AlBN3Y (P3m1)
functional: LDA
volume: 11 Å³ per atom

Ir9NbTaTi (P4mm)
functional: PBE
volume: 15 Å³ per atom

TiNbSiGe (Pmmm)
functional: PBE
volume: 16 Å³ per atom

Al12NbTaTi2 (Pmmm)
functional: PET-OMat-S (machine-learned potential)
volume: 16 Å³ per atom

CdO8W2Zn (P2)
functional: PBE
volume: 12 Å³ per atom

GaInS2 (P-6m2)
functional: MACE-MPA-0+D3(BJ) (machine-learned potential)
volume: 24 Å³ per atom

Ge3Sn (P3m1), +1.5% biaxial strain in the (11-20) plane
functional: SevenNet-l3i5 (machine-learned potential)
volume: 27 Å³ per atom

PbSO3 (P21/m), +1.5% biaxial strain in the (010) plane
functional: PET-MAD-S 1.6 (machine-learned potential)
volume: 15 Å³ per atom
measured: unstrained PbSO3 (P21/m): volume 14.77 Å³/atom (diffraction)

VPtSe4 (P2/m), at 1 GPa
functional: r2SCAN+rVV10
volume: 21 Å³ per atom

Cu2KSe4Ta (Ama2), -2% biaxial strain in the (010) plane
functional: PET-MAD-S 1.6 (machine-learned potential)
volume: 26 Å³ per atom
measured: unstrained Cu2KSe4Ta (Ama2): volume 25.52 Å³/atom (diffraction)

GaZn5 (P-6m2), -1.5% uniaxial strain along [1-100]
functional: PBEsol
volume: 15 Å³ per atom

chalcopyrite CGSe, at 3 GPa
functional: PBE
volume: 22 Å³ per atom
measured: CuGaSe2 (I-42d) at ambient pressure: volume 21.76 Å³/atom (293 K, diffraction)

MoO12W3 (I4mm)
functional: r2SCAN
volume: 14 Å³ per atom

Cd3HgS2Se2 (Pmm2)
functional: PBEsol
volume: 27 Å³ per atom

C2SiV (Pm)
functional: PET-OMat-S (machine-learned potential)
volume: 10 Å³ per atom

pyrite-type platinum diantimonide
functional: PBE
volume: 23 Å³ per atom
measured: volume 22.28 Å³/atom (diffraction)